Calculated properties

Crystal  Symmetry  System  Theory  Formation energy from the elements [eV per atom]  observed
CuSr$_2$O$_2$Cl  R$\bar{3}$m, rhombohedral  -  r2SCAN+rVV10  -2.42  -
ReB2-type osmium diboride  -  -  r2SCAN+rVV10  -0.22  -
Zn$_{16}$OS$_{15}$  I$\bar{4}$3m, cubic  -  r2SCAN  -1.00  -
Ce1 Ge2 Mg2  #123  -  r2SCAN  -0.57  -
AgBa$_2$O$_2$Cl  R$\bar{3}$m, rhombohedral  -  r2SCAN+rVV10  -2.28  -
BiPO4  P21/m  -  r2SCAN  -2.09  BiPO4 (monoclinic, P21/c): formation enthalpy -1173 kJ/mol, or -2.026 eV/atom
BiGa$_{27}$As$_{26}$  F$\bar{4}$3m, cubic  -  PBEsol  -0.29  -
Mg26ZnO27  Fm-3m  -  r2SCAN  -2.95  -
PbTi$_3$B  Pm$\bar{3}$m, cubic  -  r2SCAN+rVV10  -0.41  -
AuSc  Pm$\bar{3}$m, cubic  -  r2SCAN  -0.86  formation enthalpy -152 kJ/mol, or -0.789 eV/atom
La2SbSe  P4/mmm  -  r2SCAN+rVV10  -1.89  -
Ti3SnC  Pm-3m  no spin  r2SCAN+rVV10  -0.67  -